Simulation summary

* CrIrTe (Cmcm): r2SCAN+D3(BJ) unit cell dimension a 3.764 Å, length of lattice vector b 16.51 Å, lattice parameter c 3.839 Å, theoretical density 10.35 g/cm3, average nearest-neighbour interatomic distance 2.481 Å, shortest center-to-vertex distance in the Cr coordination polyhedron 2.353 Å
* C4H9NSe3 (P212121): HSE06+D3 conduction-band effective mass 1.55 m₀
* AgCl4 (C2/m): r2SCAN+D3(BJ) atomic volume 27.5 A^3/atom
* HgGaBr4 (P-1): PET-OMAD-S+D3(BJ) (machine-learned potential) atomic volume 28.5 A^3/atom
* PdNi2InSb (P3m1), +3% biaxial strain in the (0001) plane: r2SCAN meta-GGA unit cell dimension a 4.326 Å, lattice parameter c 5.260 Å, theoretical density 8.968 g/cm3, average nearest-neighbour interatomic distance 2.557 Å, shortest center-to-vertex distance in the In coordination polyhedron 2.599 Å, longest In–neighbour distance in the first coordination sphere 2.861 Å
* KCO2H (Cmcm), -1% biaxial strain in the (100) plane: optPBE-vdW conduction-band effective mass 2.51 m₀
* Ge4SeTe3 (Cm), +1.8% shear strain between [010] and [001]: HSE06 hybrid DFT theoretical band gap Eg 0.59 eV
* Rb6GaBAs4 (C2): r2SCAN+D3(BJ) (remark: doubtful) hole conductivity effective mass (directional harmonic mean) 2.758 m₀
* SbGa3Se4Te2 (Cm): HSE06 hybrid DFT theoretical band gap Eg 1.37 eV
* Np (P4/nmm), +1% biaxial strain in the (001) plane: GGA-PBEsol atomic volume 17.9 A^3/atom; vs measured: unstrained Np (Pnma): volume 19.22 Å³/atom (diffraction)
* CdZn4S2Se3 (I-4m2): r2SCAN meta-GGA atomic volume 22.5 A^3/atom
* Ge6Si5C5 (Cm): GGA-PBEsol unit cell dimension a 13.67 Å, length of lattice vector b 3.091 Å, lattice parameter c 12.74 Å, theoretical density 4.540 g/cm3, average nearest-neighbour interatomic distance 1.945 Å, lattice angle β of the conventional cell 120.1 degrees
* MgAg2GeSe4 (Fmm2): MACE-MPA-0 (machine-learned potential) atomic volume 26.8 A^3/atom
* RhSn2 (Fm-3m): HSE12s B0 119 GPa
* Ti7Mn2 (C2/m), +1.6% biaxial strain in the (001) plane, other dimensions held: r2SCAN meta-GGA density of states within about 0.2 eV of the Fermi energy 0.925 states/eV per atom, strain-induced change in total energy 7.549 meV/atom, mean in-plane stress σ∥ (positive = tensile) 5.018 GPa
* Y2Pt3Pd3 (Pmmm): rMS-RPBEl density of states within about 0.2 eV of the Fermi energy 0.735 states/eV per atom